At the LDA level, orthorhombic Bi₂SbS₄ in Imma (-1% uniaxial strain along [100]) shows an electronic density of states near the Fermi level (within about 0.4 eV) of 0.329 states/eV per atom.
According to HSE06+D3, cubic Xe (xenon) in Fm3̄m has a median optical transition energy of 11.57 eV and an energy relative to the body-centred cubic (bcc) structure of -4.49 meV per atom.
At the PBEsol level, rhombohedral SiGe₄ in R3̄m (+2% biaxial strain in the (11-20) plane) shows a mean atomic volume of 22.9 A^3/atom.
At the r²SCAN level, tetragonal Mn₃Nb₂Ti in P4/mmm (+1.2% uniaxial strain along [001]) shows an a of 3.023 Å, a cell length c of 9.167 Å, a ρ of 7.899 g/cm3, a mean distance to the closest neighbouring atom of 2.620 Å, a shortest Ti–X distance (X in the first shell) of 2.624 Å and a first-shell Ti bond distance (max.) of 2.624 Å.
At the CHGNet 0.3.0 (machine-learned potential) level, B2Al5P7 in R3m (at 2 GPa) shows a mean atomic volume of 17.5 A^3/atom.
According to r²SCAN, spinel cadmium aluminum oxide (at 4 GPa) has a theoretical E_g (direct) of 3.517 eV.
According to rev-vdW-DF2, orthorhombic S (elemental sulfur) in Cmcm has a mean atomic volume of 23.5 A^3/atom. In experiments on S (Fddd), the volume is 25.76 Å³/atom (298 K, diffraction).
According to PBEsol, cubic GaMn₂Nb in Fm3̄m (spins ferromagnetic) has a theoretical band-gap energy of 0.00 eV.